Ba2ZrSnO6 [Fm-3m]
functional: GW (G₀W₀@PBE)
theoretical min. direct gap: 5.431 eV
experiment: BaZr0.5Sn0.5O3 (alloy, Pm-3m): band gap 4.2 eV (UV-vis diffuse reflectance at room temperature)

Si₆Ta₂Ti [C222]
functional: DFT-PBE
mass per unit volume: 7.335 g/cm3
mean nearest-neighbor separation: 2.576 Å
lattice parameter a: 4.775 Å
lattice constant b: 8.301 Å
lattice constant c: 6.605 Å
average of the 10 shortest interatomic distances from the Ti site: 2.692 Å

N-phase sodium niobate, -1.5% uniaxial deformation along [0001]
functional: DFT-PBE
theoretical bandgap: 2.81 eV
experiment: unstrained NaNbO3 (Pbcm): band gap 3.28 eV (approximate)

AlBN₂ [P-3m1]
functional: r²SCAN+rVV10
remark: doubtful
enthalpy of formation: -0.56 eV atom⁻¹

LaLuO₂S [P3m1]
functional: DFT-PBE
remark: doubtful
lattice constant c: 8.058 Å
shortest center-to-vertex distance in the O coordination polyhedron: 1.968 Å

L10 PtPd [P4/mmm], -0.5% biaxial strain in the (001) plane
functional: DFT-PBEsol
relative change in the (001) interplanar spacing: 0.720 %

Ge₃Sb₂Se₃Te₃ [C2/m], biaxially strained by +0.8% in the (001) plane
functional: DFT-PBEsol
cell volume per atom: 26.5 A^3/atom

B₃GaN₃P [Pmm2], at a pressure of 8 GPa
functional: HSE06@PBE
theoretical min. direct gap: 2.579 eV

Co₆Ge₄NbSi₂ [P-6m2]
functional: PET-OMat-S (machine-learned potential)
wavenumber of the lowest-lying optical phonon at the Brillouin zone centre (negative if imaginary): -80.61 cm-1

CsNbWO6 [Imma], +4.5% biaxial strain in the (100) plane, other dimensions held
functional: DFT-PBE
hole eff. mass (directional harmonic avg.): 1.843 m_0
energy difference ΔE with respect to the unstrained lattice: 53.50 meV/atom
mean biaxial stress (tension positive): 11.00 GPa

tin telluride [Fm-3m], constrained to the GeTe lattice
functional: DFT-PBE
remark: doubtful
N(E) within ~0.2 eV of E_F: 0.110 states/eV per atom

PdPt₃Si₄ [Pm]
functional: DFT-PBEsol
enthalpy of formation: -0.72 eV atom⁻¹

CHfN₄Zr₄ [R3m], (0001) plane strained biaxially by +3%, remaining dimensions unchanged
functional: PET-MAD-S 1.6 (machine-learned potential)
energy difference ΔE with respect to the unstrained lattice: 33.15 meV/atom
mean biaxial stress (tension positive): 13.89 GPa

AlGa₃Ti₄ [Pmmm]
functional: RPBE
cell volume per atom: 16.4 A^3/atom

Cd₄Mg₃Te₈Zn [I-4m2]
functional: DFT-PBEsol
electron band mass: 0.10 m_0

AsOsP [Pmn2₁]
functional: PET-MAD-S 1.6 (machine-learned potential)
enthalpy of formation: -0.45 eV atom⁻¹

CsKMgS₂ [P-4m2]
functional: DFT-PBEsol
electron band mass: 0.41 m_0

O₉ReW₂ [P-3m1], (0001) plane strained biaxially by +2.4%, remaining dimensions unchanged
functional: DFT-PBEsol
N(E) within ~0.4 eV of E_F: 0.148 states/eV per atom
mean biaxial stress (tension positive): 11.77 GPa

NiSi₂Ti [P4/mmm], biaxially strained by -3% in the (001) plane
functional: DFT (r2SCAN)
theoretical bandgap: 0.00 eV

PtS₈Sn₃ [R-3m]
functional: PET-MAD-S 1.6 (machine-learned potential)
G_H: 29.24 GPa
VRH-averaged elastic modulus E: 72.66 GPa
elastic stiffness coefficient c11: 84.93 GPa
elastic stiffness coefficient c12: 26.01 GPa
elastic stiffness coefficient c13: 23.95 GPa
elastic stiffness coefficient c33: 107.6 GPa

TiAs [Fm-3m]
functional: DFT (r2SCAN)
compression modulus: 125 GPa

FHPb [F-43m]
functional: LAK
enthalpy of formation: -1.17 eV atom⁻¹

AuNiPdSn [P3m1], biaxially strained by +1.2% in the (11-20) plane
functional: DFT (r2SCAN)
N(E) within ~0.2 eV of E_F: 0.464 states/eV per atom
average band velocity magnitude at E_F: 5.138 10⁵ m/s

Ag₆AuPd [P4/mmm], biaxially strained by -1.6% in the (001) plane
functional: DFT (LDA)
N(E) within ~0.2 eV of E_F: 0.220 states/eV per atom

cubic perovskite lead metastannate
functional: PBE+rVV10L
cell volume per atom: 13.9 A^3/atom
experiment: PbSnO3 (Fd-3m): volume 15.39 Å³/atom (diffraction)

PbS₇Zn₆ [R3m]
functional: DFT-PBE
cell volume per atom: 21.9 A^3/atom

dinickel germanide [P6₃/mmc], at a pressure of 3 GPa
functional: DFT (r2SCAN)
N(E) within ~0.2 eV of E_F: 0.576 states/eV per atom

BiSbS3, sheet, on the lattice of BiSbSe3
functional: DFT-PBE
remark: without LO-TO splitting
highest-frequency Γ mode without LO–TO splitting: 243 cm-1

Cd3S2Se [P3m1]
functional: GW (G₀W₀@PBE)
theoretical min. direct gap: 1.495 eV

marcasite iron disulfide [Pnnm], -1.6% uniaxial deformation along [001]
functional: DFT-PBE
theoretical bandgap: 0.92 eV

LuO₃Y [P3m1]
functional: WC
electron band mass: 0.79 m_0

GST124, isolated sheet
functional: HSE06@PBE
theoretical min. direct gap: 0.903 eV